Calculated properties

With r2SCAN meta-GGA, we obtain for alpha-Ti in P63/mmc an average volume per atom of 17 Å^3/atom. Experiment gives it a volume of 17.64 Å³/atom (diffraction).